Simulation summary

formula; space group; case; experiment; theory; remark; result
SnPb5S4Se2; Cmmm; -; -; GGA-PBEsol; -; cell volume per atom 26.2 Å³ per atom
NbSnS3Se; P3m1; tantalum incorporated on the niobium sublattice, 1 in 4; -; rev-vdW-DF2; -; density of states within about 0.4 eV of the Fermi energy 0.391 states/eV per atom
calcite-type aluminium orthoborate; -; silicon incorporated on the boron sublattice, 1 in 8; -; LDA; doubtful: it includes the strain energy of another functional's geometry; energy of substitution 3.74 eV
L21 CrCo2Si; -; -; -; GGA-PBEsol; -; formation energy per atom -0.36 eV/atom
Na2LiTlTe3; P4/mmm; -; -; GGA-PBE; -; "G_VRH 6.78 GPa; isotropic Young's modulus in the Voigt–Reuss–Hill (VRH) scheme 18.51 GPa; largest normal-mode wavenumber at the simulation cell's Brillouin-zone center 188.8 cm-1"
Hf7ZrCN7; P1; chlorine incorporated on the nitrogen sublattice (site 1 of 7), 1 in 14; -; GGA-PBEsol; -; density of states within about 0.4 eV of the Fermi energy 0.251 states/eV per atom
Mo2S2SeTe; P3m1; neutral vacancy on the sulfur sublattice (site 1 of 2), 24-atom cell; -; LDA; -; calculated gap between the highest occupied and lowest unoccupied levels 0.000 eV
In3GaSe4; P3m1; Sn substituting for Ga, 1 in 4; -; PBEsol+D3(BJ)+U; doubtful: the moment doesn't fit the electron count, so bands are partly filled on this k-mesh; "total spin moment per cell 0.555 μ_B; maximum atom-resolved spin moment 0.098 μ_B"
BiPd; P6_3/mmc; -; -; GGA-PBEsol; -; formation energy per atom -0.33 eV/atom
iridium ditelluride (IrTe2); C2/m; -; "a = 19.945, b = 3.996, c = 5.313 Å (powder XRD, on the paper's own axes); IrTe2 (P-3m1): density = 10.3 g/cm³ (X-ray density)"; GGA-PBEsol; -; "lattice constant a 19.96 Å; unit-cell parameter b 4.021 Å; c lattice constant 5.290 Å; density ρ 10.50 g/cm3; average nearest-neighbor distance 2.625 Å; conventional-cell β 90.72 deg"
LiSbSn2O6; R3; neutral vacancy on the tin sublattice (site 1 of 2), 30-atom cell; -; GGA-PBE; -; "mean outward relaxation of the nearest neighbours around the defect 0.221 Å; largest host-atom relaxation distance 2.935 Å"
Y4AgHg2In; R-3m; (11-20) surface, 12.9 Å film; -; r²SCAN+rVV10; doubtful: it includes the strain energy of another functional's geometry; surface energy per unit area 1.16 J/m²
Hf3TiN2; Cc; tin incorporated on the titanium sublattice, 1 in 6; -; PET-OMat-S (machine-learned potential); -; energy of substitution 2.89 eV
YPaO4; I4_1/amd; (1 1 0)-oriented surface, 3.8 Å film; -; r²SCAN0; -; calculated bandgap 5.71 eV
AlGaS2Te; Imm2; Bi substituting for Te (next to 2 Ga), 1 in 6; -; GGA-PBEsol; -; energy of substitution 1.16 eV
YLuNi2Sb2; P-4m2; -; -; HSE; -; calculated bandgap 0.43 eV
SnPbSi4Ge6; Cm; (010) surface, 6.1 Å film; -; r²SCAN; doubtful: it includes the strain energy of another functional's geometry; surface energy per unit area 1.12 J/m²
Sb4Se3Te3; -; sulfur incorporated on the selenium sublattice (6-fold site) in a sheet, 1 in 6; -; GGA-PBEsol; -; electron affinity 4.78 eV
Mg2Mn2N; Cmmm; -; -; GGA-PBE; -; "density of states within about 0.4 eV of the Fermi energy 0.652 states/eV per atom; maximum atom-resolved spin moment 3.724 μ_B"
Sc2InGa2N5; Imm2; -; -; GGA-PBEsol; -; cell volume per atom 10.8 Å³ per atom
A15 Mo3Os; -; neutral oxygen interstitial, 32-atom cell; -; GGA-PBEsol; -; density of states within about 0.4 eV of the Fermi energy 0.891 states/eV per atom
Hg2ZnS2Se; P3m1; (11-20)-oriented surface, 4.2 Å film; -; MACE-MPA-0+D3(BJ) (machine-learned potential); -; surface energy per unit area 0.29 J/m²
stannic sulfide (SnS2); -; neutral vacancy on the sulfur sublattice in a sheet, 36-atom cell; -; r²SCAN; -; electron affinity 5.09 eV
WTeS; C2/m; -; -; PBE+D3(BJ); doubtful: the result may have an error that comes from the set-up or the analysis; electron effective mass m* 0.49 m_0
Au3AgIn; P3m1; cadmium incorporated on the indium sublattice, 1 in 6; -; MACE-MPA-0 (machine-learned potential); -; energy of substitution 0.21 eV
protactinium(IV) bromide (PaBr4); I4_1/amd; (1 0 1)-oriented surface, 5.9 Å film; -; r²SCAN; -; electron affinity 4.80 eV
MgZnO2; P3m1; (11-20)-oriented surface, 4.9 Å film; -; PBEsol+D3; -; electron affinity 3.12 eV
WMo3Te8; Pmm2; -; -; rev-vdW-DF2; doubtful; hole effective mass (harmonic mean over directions) 1.518 m_0
GaAlP2; P3m1; (11-20)-oriented surface, 7.8 Å film; -; MS2; -; ionisation energy 5.97 eV
IrNiSi2; Pmc2_1; (0 1 0)-oriented surface, 6.0 Å film; -; LDA; -; vacuum work function 4.79 eV
WMoO6; P4mm; neutral vacancy on the molybdenum sublattice, 32-atom cell; -; GGA-PBE; -; "total spin moment per cell 4 μ_B; maximum atom-resolved spin moment 2.107 μ_B"
Zr2NiPtGe2; P-4m2; -; -; PBE0; -; calculated bandgap 1.45 eV